First-principles data

optB88-vdW run on Ti₂As (space group #189) finished: formation energy = -0.8 eV/atom
N12 run on La₃NOSe₂ (space group #12) (remark: doubtful: it includes the strain energy of another functional's geometry) finished: formation energy = -2.2 eV/atom
SevenNet-l3i5 (machine-learned potential) run on rhombohedral perovskite KNbO₃ finished: formation energy = -2.4 eV/atom; vs observed: KNbO3 (orthorhombic perovskite, Amm2): formation enthalpy = -1336 kJ/mol (powder, 298 K, oxide melt solution calorimetry with thermochemical cycle)
AM05 run on BaPtAuIn (space group R3m) finished: formation energy = -0.6 eV/atom
PBEsol run on CdSnS₂ (space group #166) finished: formation energy = -0.5 eV/atom
HSE06 run on MgSc₂Au (space group #123) finished: formation energy = -0.5 eV/atom
r2SCAN run on BaCO₃ (space group #40) finished: formation energy = -2.4 eV/atom; vs observed: BaCO3 (Pnma): formation enthalpy = -1218 kJ/mol (298 K)
r2SCAN run on SnPt₄S₃Se₇ (space group #156) (remark: doubtful: it includes the strain energy of another functional's geometry) finished: formation energy = -0.4 eV/atom